| formula | symmetry | system | experimental value | method | remark | result |
|---|---|---|---|---|---|---|
| BeZnSe₂ (beryllium zinc selenide) | P4̄m2 | - | - | PET-OMAD-S (machine-learned potential) | - | G_Hill 38.24 GPa; Hill-averaged Young's modulus 96.76 GPa; maximum phonon frequency at Γ (simulation cell) 518.7 cm^-1; mixing enthalpy with respect to F4̄3m ZnSe and F4̄3m BeSe 22.19 meV/atom; Poisson's ratio from the Hill-averaged bulk and shear moduli 0.265; vL (polycrystal) 4.921 km s⁻¹ |
| CsCl-type YAu | - | - | volume 22.54 Å³/atom (diffraction) | DFT-PBE | - | V/N 23.4 Å³ per atom |
| MoWC (molybdenum tungsten carbide) | Pmn2₁ | - | - | DFT (r2SCAN) | - | N(E) within ~0.2 eV of EF 0.517 states/eV per atom; G_Hill 169.5 GPa; Hill-averaged Young's modulus 434.0 GPa; directionally averaged bare plasma frequency 6.035 eV; direction-averaged resistivity scaling figure of merit (ρ0λ) 8.195 10⁻¹⁶ Ω m²; Poisson's ratio from the Hill-averaged bulk and shear moduli 0.280 |
| CuZn | Pm-3m | on the lattice of AuZn | - | DFT (LDA) | - | N(E) within ~0.2 eV of EF 0.279 states/eV per atom; average band velocity magnitude at EF 13.23 10⁵ m/s |
| Li2BrCl | P4/mmm | - | - | PET-OMAD-S (machine-learned potential) | - | V/N 18.1 Å³ per atom |
| TiSiC2 | P-4m2 | - | - | DFT-PBE | - | C13 134.8 GPa; C33 306.0 GPa; C44 73.43 GPa; Poisson's ratio from the Hill-averaged bulk and shear moduli 0.315; vL (polycrystal) 9.098 km s⁻¹; polycrystalline transverse sound velocity 4.730 km s⁻¹ |
| zinc-blende aluminum phosphide | - | -1.6% biaxial strain in the (110) plane | - | DFT (LDA) | - | E_strained − E_unstrained 5.896 meV/atom; average in-plane stress (tensile positive) -2.975 GPa |
| Al₂PSb | P4̄m2 | -1% uniaxial strain along [100] | - | DFT-PBEsol | - | vL (polycrystal) 5.756 km s⁻¹; polycrystalline transverse sound velocity 3.195 km s⁻¹; Debye temperature ΘD from the average sound velocity 365.6 K |
| sodium oxide | Fm3̄m | - | density 2.36 g/cm³, a = 5.56 Å (fcc, 298 K) | DFT-PBEsol | - | ρ 2.436 g/cm^3; mean nearest-neighbor separation 2.394 Å; unit-cell parameter a 5.529 Å; mean bond length between the O site and its 8 nearest neighbours 2.394 Å |
| Y-Ga-Pb compound YGaPb | F4̄3m | - | - | DFT (LDA) | - | V/N 25.4 Å³ per atom |
| Al₄PN₃ | R3m | - | - | LAK | - | N(E) within ~0.2 eV of EF 0.078 states/eV per atom |
| Si₂GeSn | Fmm2 | -1% uniaxial strain along [010] | - | DFT (r2SCAN) | - | distance from silicon to the furthest atom in its first coordination sphere 2.622 Å; average lateral strain 0.254 % |
| platinum | - | - | plasma energy 6.6 eV (300 K, infrared Drude fit) | DFT-PBEsol | - | N(E) within ~0.2 eV of EF 1.784 states/eV per atom; average band velocity magnitude at EF 4.312 10⁵ m/s; directionally averaged bare plasma frequency 8.923 eV; direction-averaged resistivity scaling figure of merit (ρ0λ) 3.416 10⁻¹⁶ Ω m² |
| AlBN₂ | P3m1 | +2.4% biaxial strain in the (10-10) plane, other dimensions held | - | hybrid DFT (HSE06) | - | calculated minimum direct band gap 5.914 eV |
| hcp lanthanum | P6₃/mmc | -1.5% biaxial strain in the (10-10) plane | unstrained La (Fm-3m): volume 37.30 Å³/atom (diffraction) | DFT (r2SCAN) | - | V/N 37.2 Å³ per atom |
| Mg-Cd-Ag compound MgCd₃Ag₄ | Im3̄m | - | - | DFT-PBE | - | V/N 19.2 Å³ per atom |
| wurtzite ZnO | P63mc | - | volume 11.80 Å³/atom (diffraction) | DFT-PBEsol | - | V/N 11.9 Å³ per atom |
| Ta₂VNbC₂ (tantalum vanadium niobium carbide) | P3m1 | - | - | DFT-PBEsol | - | ρ0λ within the basal plane 30.61 10⁻¹⁶ Ω m²; ρλ figure of merit for c-axis transport 32.95 10⁻¹⁶ Ω m²; Poisson's ratio from the Hill-averaged bulk and shear moduli 0.289; vL (polycrystal) 6.049 km s⁻¹; polycrystalline transverse sound velocity 3.293 km s⁻¹; Debye temperature ΘD from the average sound velocity 465.6 K |
| cassiterite (tin dioxide) | - | +3% biaxial strain in the (001) plane | - | rigid-ion Morse (force field) | - | E_strained − E_unstrained 25.84 meV/atom; average in-plane stress (tensile positive) 10.96 GPa |
| β-cristobalite silica | I4̄2d | -4.5% biaxial strain in the (110) plane | unstrained SiO2 (P42/mnm): optical gap 8.75 eV (single crystal, 290 K, optical absorption threshold) | GW (G0W0 from LDA) | - | calculated minimum direct band gap 9.445 eV |
| TiWTaAl | F-43m | - | - | PET-OMAD-S (machine-learned potential) | - | V/N 16.0 Å³ per atom |
| Ca-Mg-Bi compound CaMg₂Bi₂ | P3̄m1 | - | volume 29.76 Å³/atom (diffraction) | DFT (LDA) | - | V/N 28.4 Å³ per atom |
| Pt-Ga compound Pt₂Ga₃ | P3̄m1 | +0.75% biaxial strain in the (0001) plane | unstrained Pt2Ga3 (P-3m1): volume 15.95 Å³/atom (diffraction) | DFT (r2SCAN) | - | V/N 16.5 Å³ per atom |
| Sc-Cu-Au compound Sc₄Cu₃Au | Im3̄m | - | - | PET-MAD-S 1.6 (machine-learned potential) | - | Debye temperature ΘD from the average sound velocity 316.6 K |
| Hf2NbC2N | I4mm | - | - | rev-vdW-DF2 | - | calculated band-gap energy 0.00 eV |
| Sr-Ag compound Sr₃Ag | Pm3̄m | - | - | DFT-PBEsol | doubtful: the cell and its end members may not have kept one structure | mixing energy relative to Sr and Ag in the Fm3̄m structure 64.05 meV/atom |
| δ′-niobium nitride | P6₃/mmc | +1% biaxial strain in the (0001) plane | unstrained NbN (P63/mmc): volume 10.55 Å³/atom (diffraction) | DFT-PBE | - | V/N 10.8 Å³ per atom |
| LaSc₃As₄ (lanthanum scandium arsenide) | Pm3̄m | - | - | DFT-PBEsol | - | G_Hill 49.01 GPa; Hill-averaged Young's modulus 122.4 GPa; maximum phonon frequency at Γ (simulation cell) 249.3 cm^-1; mixing enthalpy with respect to Fm3̄m ScAs and Fm3̄m LaAs 137.7 meV/atom; Poisson's ratio from the Hill-averaged bulk and shear moduli 0.249; vL (polycrystal) 5.245 km s⁻¹ |
| hcp aluminum | P6₃/mmc | - | Al (Fm-3m): volume 16.41 Å³/atom (diffraction) | DFT-PBEsol | - | V/N 16.3 Å³ per atom |
| rock-salt sodium bromide | - | - | Poisson's ratio 0.264 (rock salt, 295 K, Hill average of single-crystal elastic constants, ultrasonic pulse), longitudinal speed of sound 3.33 km/s (rock salt, 300 K, Hill average of single-crystal elastic constants, ultrasonic pulse), transverse speed of sound 1.885 km/s (298 K), Debye temperature 224 K (NaCl structure, from elastic constants, near 0 K) | DFT-PBEsol | - | Poisson's ratio from the Hill-averaged bulk and shear moduli 0.263; vL (polycrystal) 3.391 km s⁻¹; polycrystalline transverse sound velocity 1.924 km s⁻¹; Debye temperature ΘD from the average sound velocity 214.8 K |
| rock-salt lead selenide | Fm3̄m | at 4 GPa | PbSe (Fm-3m) at ambient pressure: Young's modulus 64.3 GPa (polycrystal, PECS sintered, resonant ultrasound spectroscopy), C12 19.3 GPa (300 K); PbSe (clausthalite, Fm-3m) at ambient pressure: shear modulus 25.9 GPa; PbSe (rock salt, Fm-3m) at ambient pressure: C11 123.7 GPa (298 K), C44 16.42 GPa (195.8 K) | DFT-PBE | - | G_Hill 31.56 GPa; Hill-averaged Young's modulus 81.31 GPa; C11 160.9 GPa; C12 15.51 GPa; C44 16.64 GPa |
| lithium | Fm3̄m | +2.4% biaxial strain in the (110) plane | unstrained Li (ccp, Fm-3m): density 0.5445 g/cm³ (78 K) | DFT-PBEsol | - | ρ 0.556 g/cm^3; mean nearest-neighbor separation 2.990 Å; minimum distance from Li to its nearest neighbors 2.990 Å; distance from lithium to the furthest atom in its first coordination sphere 3.132 Å; relative change in the (110) interplanar spacing -2.239 % |